Computed values

Q: What does GGA-PBEsol give for SrEu (#65)?
A: The density of states within about 0.4 eV of the Fermi energy is 2.192 states/eV per atom and the maximum spin magnetic moment on a single atom is 7.114 Bohr magnetons.

Task: estimate the rSCAN result for orthorhombic ZnGeN2 (Pna21).
Answer: CBM effective mass 0.18 m_0

Task: estimate the vdW-DF-cx result for hexagonal K3Sb (pressure: 1.5 GPa).
Answer: cell volume per atom 38.6 A^3/atom
As measured, K3Sb (P63/mmc) at ambient pressure has a volume of 42.02 Å³/atom (diffraction).

Q: What does LDA give for HfO2 (#137) (-1.5% axial strain in the [001] direction)?
A: The strain-induced change in total energy is 2.819 meV per atom and the stress along the uniaxial loading direction (positive for tension) is -5.770 GPa.

Q: What does LDA give for perovskite KMgF3 (#221)?
A: The cell volume per atom is 12.0 A^3/atom.
In experiments on KMgF3 (Pm-3m), the volume is 12.67 Å³/atom (diffraction).

Task: estimate the GGA-PBEsol result for ordered In0.5Ga0.5As0.5Sb0.5 (#25).
Answer: first-shell As bond distance (max.) 2.639 angstrom

Q: What does GGA-PBEsol give for corundum-type Ga2O3 (+1% axial strain in the [0001] direction)?
A: The reciprocal of the direction-averaged inverse hole effective mass is 1.311 m_0, the strain-induced change in total energy is 0.779 meV per atom and the stress along the uniaxial loading direction (positive for tension) is 2.806 GPa.

Task: estimate the HSE result for TiSiO4 (#3) (-1.5% axial strain in the [001] direction).
Answer: computed lowest direct bandgap 5.808 eV

Q: What does r²SCAN give for CsCl-type RuGa?
A: The incompressibility is 227 GPa.

Task: estimate the GGA-PBE result for Se3MoO12 (#99).
Answer: E_form -0.31 eV atom⁻¹

Q: What does r²SCAN give for hcp Cd (P63/mmc) (remark: doubtful)?
A: The average Fermi velocity is 15.00 10⁵ m/s.

Q: What does SevenNet-0+D3(BJ) (machine-learned potential) give for ZnSc2S2Se2 (#35)?
A: The E_form is -1.31 eV atom⁻¹.